## 2MC-Sb$_{5}$O$_{7}$I, on the r2SCAN+rVV10 structure
DD-RSH-CAM with spin-orbit coupling results
calculated band gap: 3.97 eV
lab value: optical gap 3.3 eV (2MC, single crystal, 298 K, optical absorption edge)

## chalcopyrite ZnGeAs2 [I-42d]
r2SCAN0 results
calculated band gap: 1.97 eV
lab value: band gap 1.15 eV

## Ba$_{3}$Bi$_{2}$TeO$_{9}$ [P$\bar{3}$c1, No. 165]
r2SCANh results
calculated band gap: 3.18 eV

## cubic Hf$_{3}$N$_{4}$ [I$\bar{4}$3d, No. 220]
r2SCAN0 results
calculated band gap: 2.90 eV
lab value: band gap 2.05 eV (soft X-ray absorption and emission spectroscopy)

## zircon-type YAsO$_{4}$ [I4$_{1}$/amd, No. 141]
vdW-DF2 results
calculated band gap: 3.29 eV

## BaAl$_{4}$Se$_{7}$ [Pc, No. 7]
vdW-DF3-opt2 results
calculated band gap: 2.41 eV

## GaCl3 [C2/m]
vdW-DF2 results
calculated band gap: 3.37 eV

## Bi$_{2}$I$_{4}$O$_{13}$ [P2$_{1}$2$_{1}$2$_{1}$, No. 19], on the r2SCAN structure
HSE06 with spin-orbit coupling results
calculated band gap: 4.00 eV

## RbSn2Br5 [I4/mcm], on the r2SCAN+rVV10 structure
HISS results
calculated band gap: 3.30 eV
lab value: optical gap 3.2 eV (powder, optical spectroscopy)

## BaEr2CuO5 [Pnma]
r2SCANh results
remark: 4f levels left out
calculated band gap: 3.01 eV

## bismuthinite (Bi$_{2}$S$_{3}$) [Pnma, No. 62], on the r2SCAN+rVV10 structure
LC-ωPBE results
calculated band gap: 6.14 eV
lab value: band gap 1.3 eV (direct)

## Er$_{3}$Al$_{5}$O$_{12}$ [Ia$\bar{3}$d, No. 230]
HSE06+D3 results
remark: 4f levels left out
calculated band gap: 6.48 eV

## CdTe, on the r2SCAN+rVV10 structure
CAM-B3LYP results
calculated band gap: 3.84 eV
lab value: band gap 1.5 eV (bulk)

## defect chalcopyrite CdIn$_{2}$Te$_{4}$
revPBE+D3 results
calculated band gap: 0.89 eV
lab value: band gap 1.2 eV (295 K, photocurrent spectroscopy)

## Sr$_{2}$AlNbO$_{6}$ [Fm$\bar{3}$m, No. 225]
r2SCANh results
calculated band gap: 4.37 eV

## B1 BaTe, on the r2SCAN+rVV10 structure
DD-RSH-CAM with spin-orbit coupling results
calculated band gap: 2.47 eV

## Ca$_{5}$(BO$_{3}$)$_{3}$F [Cm, No. 8], on the r2SCAN structure
r2SCAN0 results
calculated band gap: 7.10 eV

## Ag$_{3}$VO$_{4}$ [C2/c, No. 15], on the r2SCAN structure
LC-ωPBE results
calculated band gap: 7.24 eV

## erlichmanite (OsS$_{2}$), on the r2SCAN structure
mTASK results
calculated band gap: 0.33 eV
lab value: optical gap 2.0 eV (300 K, direct)

## buetschliite (K$_{2}$Ca(CO$_{3}$)$_{2}$)
vdW-DF2 results
calculated band gap: 4.23 eV

## Bi$_{2}$O$_{2}$Se [I4/mmm, No. 139], on the r2SCAN structure
G0W0 from HSE06 results
calculated band gap: 1.36 eV

## Rb3Sb2Br9 [P-3m1]
revPBE+D3 results
calculated band gap: 1.87 eV
lab value: optical gap 2.48 eV (at an unstated temperature)

## cubic BaZrO3 [Pm-3m], on the r2SCAN structure
G0W0 from r2SCAN, plus r2SCAN's shift by spin-orbit coupling results
calculated band gap: 5.13 eV
lab value: band gap 4.97 eV (powder, 295 K, diffuse reflectance)

## KAg$_{2}$PS$_{4}$ [I$\bar{4}$2m, No. 121]
vdW-DF-cx results
calculated band gap: 1.04 eV
lab value: optical gap 2.92 eV (at an unstated temperature, from a Tauc plot)